Calculated properties

Ag6In [C2/m, No. 12] (at the lattice parameters of Ag6Al) was studied in DFT-r2SCAN, where its DOS within ~0.2 eV of EF equals 0.261 states/eV per atom.
Cu3Sb [I4/mmm] (on the lattice of Ni3Sb) was studied in DFT-r2SCAN, where its bulk resistivity × MFP, basal plane equals 7.486 10⁻¹⁶ Ω m² and its out-of-plane (c-axis) ρλ product equals 7.546 10⁻¹⁶ Ω m².
Within SCAN+rVV10, AuO2F6 [P-1] (at 3 GPa) is found to have a net magnetic moment μ of 0.11 μB/atom.
ScAgS2 [P3m1, No. 156] was studied in B3PW91, where its calculated direct gap Eg,dir equals 3.399 eV.
Within MVS, CaTlSbBr3Cl3 [P1] is found to have a directionally averaged hole effective mass (harmonic mean) of 1.334 mₑ.
Within PET-OMat-S (machine-learned potential), Cd7S2Se2Te3 [R3m, No. 160] is found to have a GH of 14.43 GPa, a modulus of elasticity (Hill average) of 38.75 GPa, a C11 of 63.97 GPa, a C12 of 30.12 GPa, a C13 of 27.65 GPa and a C33 of 70.62 GPa.
Within DFT (LDA), iron disilicide (FeSi2) [P4/mmm, No. 123] (-2% uniaxial deformation along [001]) is found to have a DOS within ~0.2 eV of EF of 0.368 states/eV per atom, a mean Fermi speed of 2.274 10⁵ m/s, a strain-induced change in total energy of 6.779 meV atom⁻¹ and an axial stress under uniaxial loading (tensile positive) of -9.500 GPa.
Within DFT-r2SCAN, ordered Zn0.25Mg0.75Se0.25Te0.25S0.5 [Pmm2, No. 25] is found to have a maximum phonon frequency at Γ (simulation cell) of 331.3 1/cm and a ΔH_mix relative to ZnMg3SeTe3 (Pmm2) and ZnMg3SeS3 (Pmm2) of 39.95 meV atom⁻¹.
NaHClBr [Cm, No. 8] ((100) plane strained biaxially by -0.75%) was studied in DFT-HSE06, where its calculated direct gap Eg,dir equals 5.741 eV.
HgB2C8P8 [P-3m1, No. 164] was studied in HSE06+D3(BJ) (remark: doubtful), where its directionally averaged hole effective mass (harmonic mean) equals 1.899 mₑ.
Within rVV10, Zr3Sn2S5Se5 [P3m1] is found to have a frequency of the lowest Γ-point optical mode (negative values denote imaginary frequencies) of 13.72 1/cm.
Within DFT-HSE06, magnetite (iron(II,III) oxide) [Fd-3m, No. 227] (pressurized to 10 GPa) is found to have a mean atomic volume of 10.3 Å3/atom. In experiments on Fe3O4 (Fd-3m) at ambient pressure, the volume is 10.56 Å³/atom (diffraction).
Within DFT (LDA), Cs2Ga2As2O [C2/m, No. 12] is found to have a formation energy from the elements of -0.93 eV per atom.
Within DFT-PBEsol, calcium selenide (CaSe) [P6_3/mmc, No. 194] is found to have a maximum phonon frequency at Γ (simulation cell) of 238.7 1/cm.
Within DFT-PBEsol, In4GeP2S [I-42m, No. 121] is found to have a C33 of 82.46 GPa, a C44 of 35.25 GPa, a ν (Hill average) of 0.302, a polycrystalline P-wave velocity of 4.346 km/s, a speed of sound (shear waves, polycrystal) of 2.314 km/s and an elastic-constant Debye temperature TD of 258.6 K.
Within MS0, Na3AgO2 [Ibam, No. 72] is found to have a mean atomic volume of 14.4 Å3/atom. When Na3AgO2 (Ibam) is measured, the volume is 14.68 Å³/atom (diffraction).